First-principles data

PBE+U predicts that Ni₄EuC (space group P6/mmm) has a heat of formation of -0.06 eV atom⁻¹.
r²SCAN predicts that HgSnSeTe (space group Pmm2) (-1% axial strain in the [001] direction) has a first-shell Sn bond distance (max.) of 3.335 Å and an average Poisson strain of 0.210 %.
MACE-MPA-0+D3(BJ) (machine-learned potential) predicts that HgCdSSe (space group R3m) (remark: without LO-TO splitting) has a top zone-centre optical mode of 237 cm-1.
vdW-DF-cx gives TaFeP₂I₂ (space group P-6m2) ((0001)-plane biaxial strain: -1.6%) a theoretical energy band gap of 0.00 eV.
GW (G0W0@PBE) gives Al2AsP (space group P3m1) a theoretical direct gap E_g,dir of 2.675 eV.
GGA-PBE predicts that klockmannite CuSe (space group P63/mmc) (started as P63/mmc) has a V/N of 20.7 Å³/atom. When it is measured, the volume is 19.31 Å³/atom (diffraction).
GGA-PBE gives V2TaCrC4 (space group C2/m) a DOS near E_F (about ±0.2 eV) of 0.461 states/eV per atom, a degree of spin polarisation around E_F of -3.91 % and a maximum site-projected spin moment of 1.384 μ_B.
GGA-PBEsol gives Ge3N4 (space group P31c) a second-order elastic constant C33 of 320.4 GPa and a second-order elastic constant C44 of 84.42 GPa.
HSEsol gives SnSi₃O₈ (space group Cmmm) a theoretical direct gap E_g,dir of 5.303 eV.
SevenNet-l3i5 (machine-learned potential) gives TlBiSe2 (space group R-3m) (on the lattice of TlBiS2) (remark: without LO-TO splitting) a top zone-centre optical mode of 153 cm-1.
WC gives TlSe-type TlInTe₂ (remark: doubtful: it includes the strain energy of another functional's geometry) a heat of formation of -0.34 eV atom⁻¹.
GGA-PBE predicts that rhombohedral TiBaO₃ has a V/N of 13.5 Å³/atom. As measured, it has a volume of 12.83 Å³/atom (diffraction).